First-principles data

| compound | symmetry | case | functional | remark | result | expt. |
|---|---|---|---|---|---|---|
| tausonite (strontium titanium trioxide) | - | - | LAK | - | Voigt-Reuss-Hill Poisson ratio ν$_{VRH}$ 0.241; polycrystalline longitudinal sound velocity 8.120 km/s; polycrystalline transverse sound velocity 4.741 km/s; Θ$_D$ (elastic) 679.0 K | Poisson's ratio 0.226 (perovskite, 298 K, Hill average of single-crystal elastic constants, ultrasonic pulse), longitudinal speed of sound 8.03 km/s (perovskite structure, polycrystal), transverse speed of sound 4.78 km/s (perovskite structure, polycrystal), Debye temperature 689.6 K (perovskite, cubic, 298 K, from elastic constants, Hill average of single-crystal constants, ultrasonic pulse) |
| Sc4Se3Te3 | P2/m | - | PBE+D3(BJ) | - | formation energy from the elements -1.4 eV atom⁻¹ | - |
| ordered Na$_{0.5}$Li$_{0.5}$S | No. 194 | -3% biaxial strain parallel to (0001) | RPBE | - | calculated E$_{gap}$ 0.8 eV | - |
| La$_2$Ni$_8$InGa | No. 187 | - | DFT (LDA) | - | cell volume per atom 15 Å^3/atom | - |
| yttrium monoaluminate | No. 155 | -2% biaxial strain parallel to (0001) | DFT-r2SCAN | - | ε$_⊥$ (normal to the (0001) plane) 2.107 % | - |
| gamma-tin difluoride | - | - | DFT-PBEsol | - | static ε$_r$ 17 | - |
| trilithium nitride | No. 191 | uniaxially strained by +1% along [0001] | DFT-PBEsol | - | total energy per atom referenced to zero strain 0.316 meV/atom; uniaxial stress (tension positive) 1.413 GPa | - |
| VSnSe$_4$ | No. 164 | -3.6% biaxial strain parallel to (0001) | PBE+D3(BJ) | - | ε$_⊥$ (normal to the (0001) plane) 4.036 % | - |
| MgCdZnO3 | P3m1 | - | MACE-MPA-0 (machine-learned potential) | - | incompressibility 99 GPa | - |
| CoCuAl$_2$ | No. 123 | ε = +3% along [001], all other strain components zero | DFT-PBE | - | density of states within about 0.2 eV of the Fermi energy 0.369 states/eV per atom; average electron speed at the Fermi level 5.653 10⁵ m/s; spin polarization near the Fermi level 4.41 %; highest spin moment of any atom 0.512 Bohr magnetons; total energy per atom referenced to zero strain 5.180 meV/atom; uniaxial stress (tension positive) 4.442 GPa | - |
| Cu$_2$InAlO$_4$ | No. 187 | - | DFT-PBEsol | - | unit-cell parameter a 3.069 Å; lattice parameter c 23.07 Å; density ρ 5.874 g cm⁻³; mean nearest-neighbour distance 1.894 Å; shortest Cu nearest-neighbour distance 1.835 Å; maximum first-shell bond length around copper 1.844 Å | - |
| Ba$_2$ZrTiO$_6$ | No. 225 | - | DFT-PBE | doubtful: it includes the strain energy of another functional's geometry | formation energy from the elements -3.2 eV atom⁻¹ | - |
| YScInN3 | I4mm | - | DFT-r2SCAN | - | calculated min. direct gap 1.080 eV | - |
| Lu$_3$CrO$_6$ | No. 36 | - | PBE+U | - | magnetization M 0.3 Bohr magnetons per atom | - |
| palladium monogermanide | No. 51 | - | PET-OMat-S (machine-learned potential) | doubtful: it relaxed to a cell whose proportions differ from the given one's by over 8% | formation energy from the elements -0.2 eV atom⁻¹ | - |
| Fe2SeTe | P4mm | -3.6% biaxial strain in the (001) plane, other dimensions held | rev-vdW-DF2 | - | mean nearest-neighbour distance 2.421 Å; shortest Fe nearest-neighbour distance 2.376 Å; maximum first-shell bond length around iron 2.556 Å | - |
| NbWSe4 | P-6m2 | +3.6% biaxial strain in the (0001) plane, other dimensions held | GFN1-xTB (tight binding) | - | calculated E$_{gap}$ 0.0 eV | - |
| WMoS$_2$Se$_2$ | - | isolated sheet, uniaxial ε = +0.8% along the shortest lattice translation | DFT-PBE | - | ionisation energy 5.5 eV | - |
| CuSbPCl | No. 156 | -2.25% (0001) biaxial strain, out-of-plane dimension fixed | DFT (LDA) | - | total energy per atom referenced to zero strain 9.476 meV/atom; ⟨σ$_∥$⟩ (tension positive) -3.429 GPa | - |
| TiPt$_2$CoSi$_4$ | No. 6 | - | MACE-MPA-0 (machine-learned potential) | - | formation energy from the elements -0.6 eV atom⁻¹ | - |
| MoCrC$_2$ | No. 194 | -1% biaxial strain parallel to (0001) | PET-OMat-S (machine-learned potential) | - | total energy per atom referenced to zero strain 3.817 meV/atom; ⟨σ$_∥$⟩ (tension positive) -6.541 GPa | - |
| spinel cadmium thiochromite | No. 227 | - | DFT-PBEsol | doubtful: it includes the strain energy of another functional's geometry | formation energy from the elements -0.7 eV atom⁻¹ | - |
| WMo3O12 | Pm | +4.5% biaxial strain in the (001) plane, other dimensions held | rev-vdW-DF2 | - | calculated E$_{gap}$ 1.9 eV | - |
| HfOsSi | No. 189 | uniaxially strained by +2.4% along [11$\bar{2}$0] | PET-OMAD-S (machine-learned potential) | - | cell volume per atom 16 Å^3/atom | - |
| ThCr2Si2-type BaCo$_2$As$_2$ | - | spin polarisation off | DFT (LDA) | doubtful: it includes the strain energy of another functional's geometry | ΔE vs. the FM-initialized calculation -10.13 meV per Co atom | - |
| ordered Sc$_{0.75}$Al$_{0.25}$N | No. 221 | - | RPBE | - | frequency of the lowest Γ-point optical mode (negative values denote imaginary frequencies) -115.5 cm-1 | - |
| defect chalcopyrite zinc gallium sulfide | - | +2% biaxial strain parallel to (001) | DFT-r2SCAN | - | ε$_⊥$ (normal to the (001) plane) -1.994 % | - |
| zirconium(IV) silicate | No. 119 | - | DFT-r2SCAN | - | calculated min. direct gap 3.826 eV | - |
| W$_3$MoS$_2$Te$_6$ | No. 6 | -1% biaxial strain parallel to (001) | DFT-PBEsol | - | density of states within about 0.4 eV of the Fermi energy 0.304 states/eV per atom | - |
| InGaSe2 | - | sheet | DFT (LDA) | doubtful | ionisation energy 6.2 eV | - |
| rock-salt potassium iodide | - | under an applied pressure of 4.5 GPa | r²SCAN+D3(BJ) | - | electron effective mass m* 0.46 mₑ | KI (NaCl structure, Fm-3m) at ambient pressure: electron mass 0.398 m_e (band mass, not polaron mass) |
| beta-potassium bismuth disulfide | - | - | TPSS | - | cell volume per atom 28 Å^3/atom | volume 27.18 Å³/atom (293 K, diffraction) |